Calculations on Sn2SiGeO8 (Immm) (-2.25% biaxial strain in the (001) plane) with PBE yield a computed smallest valence-to-conduction band gap at the same k-point of 2.094 eV.

Calculations on titanium monoantimonide (P63/mmc) with r²SCAN+rVV10 (remark: doubtful: it includes the strain energy of another functional's geometry) yield a formation energy of -0.5 eV atom⁻¹.

Calculations on GeSn3S5Se3 (Pm) (+1.6% biaxial strain in the (001) plane) with PBE+D3(BJ) (remark: doubtful) yield an electron band mass of 0.17 m_e.

Calculations on Mg4SnGeSi2O12 (P1) (+1% biaxial strain in the (100) plane) with PBEsol (remark: doubtful) yield a reciprocal of the direction-averaged inverse hole effective mass of 4.059 m_e.

With rSCAN, we obtain for BaCl2 (Pnma) (-0.75% biaxial strain in the (100) plane) (remark: doubtful) a reciprocal of the direction-averaged inverse hole effective mass of 1.169 m_e.

With MACE-MPA-0 (machine-learned potential), we obtain for BaCdAsF (P4/nmm) (+3% uniaxial strain along [001]) an average volume per atom of 25 Å³ per atom.

With r2SCAN, we obtain for La2YAlO6 (C2/m) an average volume per atom of 13 Å³ per atom.

With PBE, we obtain for AlNb4VN6 (P3m1) a DOS near EF (about ±0.4 eV) of 0.495 states/eV per atom.

Calculations on MgMn2Ga7Sn2 intermetallic (C2/c) with PBE yield an average volume per atom of 18 Å³ per atom.

With revTPSS, we obtain for SnSiO4 (P2) a computed bandgap of 2.6 eV.

With PBE, we obtain for V5BSi3 (P63/mcm) a formation energy of -0.6 eV atom⁻¹.

Calculations on β-bismuth monoiodide (+2.4% biaxial strain in the (100) plane) with HSE06@PBE yield a computed smallest valence-to-conduction band gap at the same k-point of 0.865 eV. Experiment gives BiI (C2/m) a band gap of 0.14 eV (ARPES on cleaved).